| compound | space group | system | theory | result | expt. |
|---|---|---|---|---|---|
| Li2Si6O13 | Cc | - | DFT (r2SCAN) | electronic permittivity 2.22 | - |
| AgC4N3 | Fdd2 | - | DFT (r2SCAN) | static dielectric constant 4.9 | - |
| TcNaO3 | Pm-3m | wavelength: 633, thickness: 20 | DFT-PBEsol | yellowness b* 11; chroma C* 70; share of sunlight that a flat surface absorbs 32 %; share of daylight that a film 20 nm thick passes 88 %; width of the hyperbolic range of photon energy 0.00 eV | - |
| Nb4BaO10 | Pmm2 | - | DFT (r2SCAN) | volume 13.4 Å³/atom | - |
| KSiBO4 | Pna21 | gap: HSE06, wavelength: 589, thickness: 500 | DFT (r2SCAN) | calculated Kane energy of the transition across the least direct gap 0.00 eV | - |
| K3(CO3)F | R-3c | - | DFT (r2SCAN) | net magnetic moment 0.00 μB/atom | - |
| Ru2WB5 | P-6m2 | - | DFT (r2SCAN) | formation energy -0.28 eV/atom | - |
| CdAs2 | I4122 | - | HSE06 with spin-orbit coupling | share of the conduction edge's spins on one axis in HSE06 86 %; spin splitting at the conduction edge in HSE06 0.000 meV; band gap with spin-orbit coupling in HSE06 0.92 eV; share of the valence edge's spins on one axis in HSE06 95 %; spin splitting at the valence edge in HSE06 4 meV; Rashba coefficient of the conduction edge in HSE06 0.13 eV Å | band gap = 1.0 eV (298 K) |
| Nb8Cu2O21 | C2/m | - | r2SCAN+rVV10 | volume 10.9 Å³/atom | volume = 10.94 Å³/atom (223 K, diffraction) |
| AlCdCl4 | P-1 | - | r2SCAN+rVV10 | density 2.92 g/cm³; energy above competing phases 12 meV/atom; cohesive energy 3.30 eV/atom | - |
| AuThGe | P3m1 | - | DFT (r2SCAN) | net magnetic moment 0.00 μB/atom | - |
| TlYS2 | R-3m | - | DFT (r2SCAN) | volume 26.2 Å³/atom | - |
| IrPd3Te4 | P-3m1 | - | DFT (r2SCAN) | volume 21.5 Å³/atom | - |
| Sr5Ca4C9S3 | P21 | - | DFT (r2SCAN) | density 3.28 g/cm³; energy above competing phases 65 meV/atom | - |
| Y2SbTe5 | Amm2 | wavelength: 800, thickness: 10 | DFT-PBEsol | yellowness b* -2; chroma C* 7; share of sunlight that a flat surface absorbs 45 %; transmittance of daylight through a film 10 nm thick 45 %; width of the hyperbolic range of photon energy 0.98 eV; contrast of the reflectance between polarisations at 800 nm 48 points | - |
| WNa3O3N | Pmn21 | - | DFT (r2SCAN) | net magnetic moment 0.00 μB/atom | - |